compound  space group  case  method  remark  result  experiment
MgZnF4  P-421m  (001) in-plane biaxial strain of +1%  DFT (PBE)  -  atomic volume 11.9 Å³ per atom  -
Zr3TiC4  Pm-3m  -  DFT (LDA)  -  calculated electronic band gap 0.00 eV  -
Tl2InI3  Cmmm  pressurized to 3 GPa  HSE06@PBE  -  calculated minimum direct band gap 1.367 eV  -
Pb2TiTaO6  P4/mmm  -  DFT (PBE)  doubtful  net spin moment 0.02 Bohr magnetons per atom  -
SnO  Pmn21  (010) in-plane biaxial strain of -3%  LDA (VWN)  doubtful  direction-averaged hole mass mh (harmonic mean) 0.813 mₑ  -
Pd2PtNi5  P4/mmm  on the lattice of Mn2PtNi5  DFT (PBE)  -  density of electronic states g(E) within roughly 0.2 eV on either side of the Fermi level 1.491 states/eV per atom; near-EF spin polarization -68.90 %; largest local magnetic moment (spin contribution) 0.709 μB  -
RbVF5  Pmc21  -  DFT (r2SCAN)  -  largest local magnetic moment (spin contribution) 0.960 μB  -
PtSn4  Ccce  -  DFT (PBEsol)  -  formation enthalpy -0.35 eV/atom  -
Cd6Sn2Se7Te  Pm  -  DFT (r2SCAN)  -  calculated electronic band gap 0.19 eV  -
delafossite AuAlO2  R-3m  pressurized to 6 GPa  revPBE+D3(BJ)  -  atomic volume 10.5 Å³ per atom  -
MnFePtNi  Pmmm  uniaxially strained by +3% along [001]  DFT (PBEsol)  -  density of electronic states g(E) within roughly 0.4 eV on either side of the Fermi level 0.908 states/eV per atom; largest local magnetic moment (spin contribution) 3.117 μB; strain energy 6.948 meV atom⁻¹; axial stress under uniaxial loading (tensile positive) 6.335 GPa  -
MoN  P63/mmc  (0001) in-plane biaxial strain of -0.8%  PET-OMAD-S (machine-learned potential)  -  atomic volume 9.7 Å³ per atom  unstrained MoN (P63mc): volume = 10.01 Å³/atom (diffraction)
cubic Cs3AlF6  Fm-3m  uniaxially strained by -1% along [111]  DFT (PBE)  -  electron band mass 0.44 mₑ  -
Al4TeSe2S  -  freestanding sheet, +4% in-plane uniaxial strain perpendicular to the shortest lattice vector  PBEsol+D3  doubtful  ionization potential 5.26 eV  -
B20 CoSi  P213  -1% biaxial strain in the (001) plane  PET-MAD-S 1.6 (machine-learned potential)  -  minimum optical phonon frequency ω_min at the Γ point (imaginary modes negative) 191.5 cm-1  -
AgIn  C2/m  (001) in-plane biaxial strain of +3%  DFT (LDA)  -  minimum optical phonon frequency ω_min at the Γ point (imaginary modes negative) 74.13 cm-1  -
CdZnS2  P3m1  -  DFT (PBEsol)  -  minimum optical phonon frequency ω_min at the Γ point (imaginary modes negative) 53.83 cm-1; ε∞ (isotropic average) 6.189; mean long-wavelength refractive index 2.488  -
Al2BP3  P3m1  on the lattice of Ga2BP3  DFT (r2SCAN)  -  direction-averaged hole mass mh (harmonic mean) 0.350 mₑ  -
InGa2Sb3  P3m1  -  DFT (PBEsol)  -  atomic volume 30.6 Å³ per atom  -
Zn4SSe2Te  Pmm2  uniaxially strained by +1% along [100]  DFT (PBEsol)  -  direction-averaged hole mass mh (harmonic mean) 0.234 mₑ; strain energy 0.498 meV atom⁻¹; axial stress under uniaxial loading (tensile positive) 0.811 GPa  -
hcp Ag  -  (0001) in-plane biaxial strain of -1.5%  PBE+D3(BJ)  -  density of electronic states g(E) within roughly 0.2 eV on either side of the Fermi level 0.288 states/eV per atom; average electron speed at the Fermi level 13.17 10⁵ m/s; half-trace of the in-plane stress tensor (compression negative) -3.174 GPa  -
W2Mo2S7Se  -  freestanding sheet  DFT (PBE)  doubtful  conduction band minimum below the vacuum level 3.99 eV  -
Gd2GaSbO7  Imma  -  PBE+U  -  net spin moment 1.27 Bohr magnetons per atom  -
Sc2Sb2SeS3Te2  -  freestanding sheet  DFT (PBEsol)  without LO-TO splitting  highest phonon wavenumber at q = 0 (without LO–TO splitting) 307 cm-1  -